At the DFT (r2SCAN) level, alpha-UNa2O4 (shear strain of +3% between the [100] and [010] directions) shows a low-frequency dielectric constant of 10.3.
According to DFT (r2SCAN), Au2Li2SeS (space group C2/m) (+1% biaxial strain parallel to (010)) has a ΔE vs. the undeformed cell of 0.603 meV per atom and an average in-plane stress (σxx + σyy)/2 (tensile > 0) of 0.336 GPa.
At the DFT (PBEsol) level, Pd5In (space group Cmmm) (+3.6% shear strain between [010] and [100]) shows a calculated band gap of 0.00 eV.
At the SG4 level, PtSnS2Se2 (space group Pm) shows an average electron effective mass of 0.53 m_0.
At the DFT (r2SCAN) level, AlPd8 (space group I4/mmm) (under an applied pressure of 3 GPa) shows a dilatation ΔV/V of -1.550 %.
According to r2SCAN+D3(BJ), HfZrTi2V2Ru2 (space group P-4m2) has a near-Fermi-level density of states (DOS, window half-width ≈ 0.4 eV) of 0.663 states/eV per atom and a maximum local spin moment of 2.278 Bohr magnetons.
At the PET-OMat-S+D3(BJ) (machine-learned potential) level, LuHI2 (space group P63/mmc) shows an E_form of -1.42 eV atom⁻¹.
At the DFT (LDA) level, Ti2Au2AlIn (space group P-4m2) shows a volume per atom of 18.8 Å³ per atom.
At the rev-vdW-DF2 level, GaTlSSe (space group P3m1) (uniaxial [1-100] strain of +2.25%, laterally clamped) shows a calculated lowest direct band-gap energy E_dir of 0.205 eV.
At the DFT (r2SCAN) level, Ag2CuAlSe4 (space group I-4) shows a cell length a of 5.829 Å, a unit-cell parameter c of 11.18 Å, a theoretical density of 5.441 g/cm³, a mean nearest-neighbor separation of 2.438 Å, a d_min(Ag–first shell) of 2.600 Å and a longest Ag–X distance (X = first-shell neighbor) of 2.602 Å.
At the rev-vdW-DF2 level, SnPtSSe3 (space group P3m1) (+2.25% shear strain between [0001] and [11-20]) shows a calculated band gap of 0.00 eV.
At the hybrid DFT (HSE06) level, ordered Zr0.5Ti0.5Pd (space group P4/mmm) (-1.5% biaxial strain parallel to (001)) shows a calculated band gap of 0.00 eV.
At the PET-OMat-S (machine-learned potential) level, Ti5TaO12 (space group C2/m) shows a volume per atom of 11.0 Å³ per atom.
According to HSE06+D3(BJ), GaIn3TeSe3 (space group Pm) (Pm configuration, 28% heteroatomic pairs) has a calculated band gap of 0.73 eV.
According to hybrid DFT (HSE06), FeLaO3 (space group Imma) (ε_biax = +1.6% in the (001) plane, all other strains zero) has a magnetization M of 1.00 μB/atom. Measurements on unstrained FeLaO3 (orthorhombic perovskite, Pnma) find a saturation moment per atom of 0.0088 μB (single crystal, in a saturating field, weak ferromagnetic moment of canted antiferromagnet).
At the rev-vdW-DF2 level, Te3As4 (space group R-3m) (uniaxial [0001] strain of +3%, laterally clamped) shows a ΔE vs. the undeformed cell of 2.966 meV per atom and a σ_uniaxial (tensile > 0) of 1.154 GPa.
At the DFT (r2SCAN) level, AlInSrS4 (space group P4/nbm) (lattice fixed to that of SrGaAlS4) shows an average electron effective mass of 0.31 m_0.
According to DFT (r2SCAN), Ag4Mg2CaSr (space group Pmm2) (-1.2% biaxial strain parallel to (010)) has a longest Ca–X distance (X = first-shell neighbor) of 3.861 Å and a strain component in the direction normal to (010) of 1.235 %.
According to optB88-vdW, CoBa2B2O6 (space group R-3m) (+2.4% biaxial strain parallel to (0001)) has a degree of spin polarisation around EF of -99.94 % and a maximum local spin moment of 2.594 Bohr magnetons.
At the hybrid DFT (HSE06) level, CsHgN3O6 (space group R3) (-3% biaxial strain in the (0001) plane) (remark: doubtful: two programs disagree under PBEsol) shows an average electron effective mass of 0.45 m_0.
According to rev-vdW-DF2, Bi2Se5 (space group C2/m) has an average distance from the Bi site to its 3 nearest neighbors of 2.715 Å.
At the DFT (r2SCAN) level, SnPb3Se4 (space group Cmmm) shows an isotropic shear modulus μ (Hill approximation) of 30.12 GPa, a VRH Young's modulus of 75.70 GPa, a polycrystalline Poisson's ratio ν (Hill average) of 0.257, a longitudinal sound velocity vl (polycrystalline) of 3.486 km s⁻¹ and an aggregate shear-wave velocity VS of 1.995 km s⁻¹.
According to SCAN+rVV10, TiCa3N3 (space group Cmcm) (remark: doubtful: it includes the strain energy of another functional's geometry) has an E_form of -1.30 eV atom⁻¹.
At the evGW0@r2SCAN level, NbYO4 (space group P-4m2) shows a calculated lowest direct band-gap energy E_dir of 3.436 eV. In experiments on NbYO4 (monoclinic fergusonite, C2/c), the band gap is 4.55 eV (powder, UV-vis diffuse reflectance).
At the DFT (r2SCAN) level, rhombohedral FeBiO3 (space group R3c) (shear strain of +4.5% between the [1-100] and [0001] directions) shows an average electron effective mass of 4.36 m_0.
At the hybrid DFT (HSE06) level, HgCrTe4 (space group P2/m) shows a near-Fermi-level density of states (DOS, window half-width ≈ 0.4 eV) of 0.321 states/eV per atom and a maximum local spin moment of 3.187 Bohr magnetons.
According to rMS-RPBEl, ScMnPd4 (space group F-43m) has a magnetization M of 0.81 μB/atom.
At the DFT (PBEsol) level, L10 CoPt (space group P4/mmm) (+1.12% shear strain between [100] and [001]) shows a calculated band gap of 0.00 eV. As measured, unstrained CoPt (phase not stated) has a band gap of 0 eV (metallic, no gap).
According to hybrid DFT (HSE06), RhScBaO6 (space group P-31c) (-3% biaxial strain parallel to (0001)) has a magnetization M of 0.22 μB/atom.
At the DFT (LDA) level, Pb3SeTe2 (space group P-3m1) shows a volume per atom of 30.6 Å³ per atom.
At the DD-PBE0 level, C12H10Cl2HgN2O4 (space group P-1) shows a calculated band gap of 5.22 eV.
According to DFT (LDA), CdPd3Mg4 (space group R-3m) has a calculated band gap of 0.00 eV.